First-principles data

Q: What does r2SCAN, averaged at 300 K give for monoclinic AgP₈I in Pm?
A: The average effective mass of holes is 0.37 m_e.

Q: What does r2SCAN, of the electrons alone, at long wavelengths give for monoclinic Cs₂Li₂ZrTe₄ in C2/m?
A: The real part of the refractive index is 2.632 and the birefringence is 0.681.

Task: estimate the r2SCAN+rVV10 result for rhombohedral Sr₃(BO₃)₂ in R3̄c.
Answer: ΔEf -3.15 eV atom⁻¹

Q: What does r2SCAN+rVV10 give for Sc6RhTe2 in P-62m?
A: The atomic volume is 21.8 Å3/atom.
Measurements on it find a volume of 22.00 Å³/atom (diffraction).

Task: estimate the r²SCAN result for orthorhombic V₃CAs in Cmcm.
Answer: incompressibility 201 GPa

Q: What does r2SCAN+rVV10 give for cubic Cs₂AgRhCl₆ in Fm3̄m?
A: The ΔEf is -1.52 eV atom⁻¹.

Q: What does r2SCAN+rVV10 give for KTi3Bi5 in P6/mmm?
A: The theoretical VBM–CBM gap is 0.00 eV.

Q: What does isotropic Eliashberg theory in r2SCAN give for Hf3Zr3RuIn2 in P-62m?
A: The Tc (isotropic Migdal–Eliashberg) is 5.4 K.

Task: estimate the r2SCAN+rVV10 result for orthorhombic Ag₅PS₄Cl₂ in Amm2.
Answer: pressure coefficient of the mean refractive index 18.24 10⁻³ per GPa, maximum acousto-optic figure of merit M2 for longitudinal waves 34.6 10⁻¹⁵ s³/kg and maximum n⁷p²/(ρv) for Brillouin scattering 931.2 10⁻⁹ m² s/kg

Q: What does r²SCAN give for tetragonal ZnPt(CN)₄ in P4̄2m?
A: The ε∞ is 3.25, the frequency of the softest optical mode at the Brillouin-zone center is 66 cm^-1 and the ω_max(Γ) with LO–TO splitting is 2268 cm^-1.

Task: estimate the r²SCAN result for tetragonal SrHgTi₂O₆ in P4₂/nmc.
Answer: magnetic moment 0.00 μB/atom

Q: What does r²SCAN give for rhombohedral Li₄Al₂Si in R3̄m?
A: The magnetic moment is 0.00 μB/atom.

Q: What does r2SCAN, at 0 K, by one route give for monoclinic AlGeF₅ in P2₁?
A: The Psp is 54.1 μC/cm².

Task: estimate the r²SCAN result for hexagonal NiPdAs in P6̄2m.
Answer: atomic volume 13.8 Å3/atom

Q: What does HSE06 give for Zn7O6Cl2 in P-4m2?
A: The theoretical VBM–CBM gap is 2.32 eV.

Q: What does AMSET (r2SCAN's bands fitted to HSE06's, with spin-orbit coupling) give for KGaSbH in P3m1 (temperature: 300, bands: hse06, carriers: electrons, doping: 19)?
A: The n-type Seebeck coefficient S (10¹⁹ cm⁻³, 300 K, AMSET) is -92 uV/K, the n-type PF_max at 300 K calculated with AMSET is 7.5 μW/(cm K²) and the maximum n-type thermoelectric figure of merit at 300 K for an assumed κL is 0.19.

Task: estimate the r2SCAN+rVV10 result for CsPd5SnS2 in P4/mmm.
Answer: spin polarization of the current (negative for minority spin) 0.0 %, vF (rms) 3.22 10⁵ m/s, smallest unscreened plasma frequency for any polarisation direction 0.74 eV, ρλ figure of merit 30.4 10⁻¹⁶ Ω m², resistivity–mean free path product along the most favorable axis 21.2 10⁻¹⁶ Ω m² and product of bulk resistivity and mean free path along the least favourable axis 215.7 10⁻¹⁶ Ω m²

Task: estimate the vdW-DF-cx result for rhombohedral Tl₄(OH)Cl₃ in R3.
Answer: magnetic moment 0.00 μB/atom

Q: What does r²SCAN give for rhombohedral ScNb₂B₄C in R3̄m?
A: The maximum zone-center phonon frequency without the nonanalytic correction is 823 cm^-1, the lowest optical phonon frequency is 125 cm^-1 and the phonon ω_rms is 494 cm^-1.

Q: What does HSE06 give for cubic Y₃Cu₃Sb₄ in I4̄3d?
A: The theoretical smallest direct gap is 0.69 eV.

Task: estimate the HSE06 result for Li2CN2 in I4/mmm.
Answer: atomic volume 11.7 Å3/atom
In the lab, Li2CN2 (I4/mmm) shows a volume of 11.78 Å³/atom (diffraction).

Q: What does r2SCAN+rVV10 give for RbNa2Ag3As2 in R-3m?
A: The magnetic moment is 0.00 μB/atom.

Task: estimate the DD-r2SCANH with spin-orbit coupling result for orthorhombic BaSr₃H₄I₄ in Pmm2.
Answer: offset of the lowest direct gap above the band gap computed with DD-r²SCANH 0.00 eV

Task: estimate the HSE06 result for trigonal Rb₃Nb₃O₆(BO₃)₂ in P31m.
Answer: theoretical smallest direct gap 4.12 eV

Task: estimate the r²SCAN result for NaBiO2 in R-3m.
Answer: mass density 7.29 g/cm3 and cohesion energy 3.62 eV atom⁻¹

Task: estimate the r²SCAN result for cubic La₃Yb in Pm3̄m.
Answer: mass density 6.73 g/cm3, cohesion energy 3.44 eV atom⁻¹ and total DOS at the Fermi energy 1.57 per eV per atom

Task: estimate the r2SCAN+rVV10 result for trigonal In₃AsTe₂Br₂ in P3m1 (remark: or more).
Answer: effective hole mass mh* along the direction of largest mass 50 m_e

Q: What does a fit to the RPA's screening (on r2SCAN's bands) give for ScOI in C2/m?
A: The inverse screening length μ is 1.27 Å⁻¹.

Task: estimate the r²SCAN result for CsAgBr2 in Cmcm.
Answer: ε∞ 3.39, lowest optical phonon frequency 26 cm^-1, ω_max(Γ) with LO–TO splitting 153 cm^-1 and frequency of Ag vibrating in phase with its periodic images 74 cm^-1

Q: What does r2SCAN+rVV10 give for GdSbO2Br2 in P4mm?
A: The magnetic moment is 0.00 μB/atom.

Q: What does a fit to the RPA's screening (on r2SCAN's bands) give for trigonal CaZn₂P₂ in P3̄m1?
A: The inverse screening length μ is 1.28 Å⁻¹.

Task: estimate the r2SCAN+rVV10 result for orthorhombic RaHfS₃ in Pnma.
Answer: atomic volume 25.1 Å3/atom